First-principles data

With DFT (r2SCAN), we obtain for Ba4PtTi3O12 in R-3m an elastic shear modulus of 64 GPa and a tensile modulus of 165 GPa.
With DFT-PBEsol, we obtain for tetragonal Ta2Cu in I4/mcm an elastic shear modulus of 97 GPa and a tensile modulus of 253 GPa.
Calculations on hexagonal ThIr3Si2 in P6/mmm with r²SCAN+rVV10 yield an elastic shear modulus of 127 GPa and a tensile modulus of 324 GPa.
With DFT-PBEsol, we obtain for monoclinic Ni7Cu3 in C2/m an elastic shear modulus of 89 GPa and a tensile modulus of 233 GPa.
Calculations on monoclinic Tm2PdAs in P21/m with DFT (r2SCAN) yield an elastic shear modulus of 39 GPa and a tensile modulus of 102 GPa.
With DFT (r2SCAN), we obtain for orthorhombic KCu2NbS4 in Ama2 an elastic shear modulus of 11 GPa and a tensile modulus of 28 GPa.
With r²SCAN+rVV10, we obtain for monoclinic Ag2MgGeSe4 in Pc an elastic shear modulus of 13 GPa and a tensile modulus of 36 GPa.
Calculations on La3MgBi5 in P63/mcm with r²SCAN+rVV10 yield an elastic shear modulus of 17 GPa and a tensile modulus of 46 GPa.
Calculations on C14 YRu2 with DFT (r2SCAN) yield an elastic shear modulus of 41 GPa and a tensile modulus of 115 GPa.
With r²SCAN+rVV10, we obtain for tetragonal Cu5S4 in I-42m an elastic shear modulus of 29 GPa and a tensile modulus of 79 GPa.
With r²SCAN+rVV10, we obtain for orthorhombic ordered HgTe0.8S0.2 in Imm2 an elastic shear modulus of 13 GPa and a tensile modulus of 36 GPa.
With r²SCAN+rVV10, we obtain for Y3AlC3 in Pmma an elastic shear modulus of 56 GPa and a tensile modulus of 138 GPa.
Calculations on tetragonal HfVGe in P4/nmm with DFT-PBEsol yield an elastic shear modulus of 79 GPa and a tensile modulus of 205 GPa.
Calculations on tetragonal Hg4MnTe4Se in I-4 with DFT-PBEsol yield an elastic shear modulus of 13 GPa and a tensile modulus of 36 GPa.
In the lab, Al2SiO5 (P-1) shows a shear modulus of 96.6 GPa (kyanite, 298 K). In the lab, Al2SiO5 (sillimanite, Pnma) shows a Young's modulus of 235.9 GPa. With DFT (r2SCAN), we obtain for kyanite (Al2SiO5) in P-1 an elastic shear modulus of 134 GPa and a tensile modulus of 327 GPa.
Calculations on tetragonal Ta2MoIr in P42/mmc with DFT (r2SCAN) yield an elastic shear modulus of 120 GPa and a tensile modulus of 313 GPa.
Calculations on LiNb5O8 in P21/c with DFT (r2SCAN) yield an elastic shear modulus of 49 GPa and a tensile modulus of 130 GPa.
With r²SCAN+rVV10, we obtain for tetragonal La2O2Te in I4/mmm an elastic shear modulus of 38 GPa and a tensile modulus of 99 GPa.
Calculations on orthorhombic Ge2N3H in Cmc21 with DFT (r2SCAN) yield an elastic shear modulus of 69 GPa and a tensile modulus of 157 GPa.
Calculations on pyrophanite (MnTiO3) in R-3 with DFT (r2SCAN) yield an elastic shear modulus of 68 GPa and a tensile modulus of 182 GPa.
Calculations on trigonal K3V3O8 in P-3m1 with r²SCAN+rVV10 yield an elastic shear modulus of 39 GPa and a tensile modulus of 97 GPa.
When MgSiO3 (perovskite, Pnma) is measured, the shear modulus is 184 GPa (isotropic aggregate value). When MgSiO3 (phase not stated) is measured, the Young's modulus is 90 GPa (ceramic). Calculations on high-pressure clinoenstatite (MgSiO3) with r²SCAN+U yield an elastic shear modulus of 84 GPa and a tensile modulus of 205 GPa.
Calculations on Cu2GeTe3 in Cc with r²SCAN+rVV10 yield an elastic shear modulus of 26 GPa and a tensile modulus of 68 GPa.
Calculations on tetragonal NaAlSe2 in I4/mcm with r²SCAN+rVV10 yield an elastic shear modulus of 16 GPa and a tensile modulus of 41 GPa.
With DFT (r2SCAN), we obtain for hexagonal Mg5Ni9P7 in P-6 an elastic shear modulus of 62 GPa and a tensile modulus of 163 GPa.
With DFT (r2SCAN), we obtain for orthorhombic TcPt2 in Immm an elastic shear modulus of 147 GPa and a tensile modulus of 377 GPa.
Calculations on orthorhombic Y4CdS2 in Cmcm with DFT (r2SCAN) yield an elastic shear modulus of 36 GPa and a tensile modulus of 92 GPa.
With DFT (r2SCAN), we obtain for cubic RuSeS in P213 an elastic shear modulus of 115 GPa and a tensile modulus of 281 GPa.
Calculations on LaScIr in P4/nmm with r²SCAN+rVV10 yield an elastic shear modulus of 10 GPa and a tensile modulus of 30 GPa.
In the lab, Mo2C (Pbcn) shows a shear modulus of 139 GPa (ultrasonic pulse-echo) and a Young's modulus of 351 GPa (ultrasonic pulse-echo). With DFT (r2SCAN), we obtain for orthorhombic Mo2C an elastic shear modulus of 156 GPa and a tensile modulus of 400 GPa.
Calculations on monoclinic PbCu2HgTeSe3 in Cm with r²SCAN+rVV10 yield an elastic shear modulus of 16 GPa and a tensile modulus of 44 GPa.
With DFT (r2SCAN), we obtain for triclinic CoTi7(CO3)16 in P-1 an elastic shear modulus of 27 GPa and a tensile modulus of 64 GPa.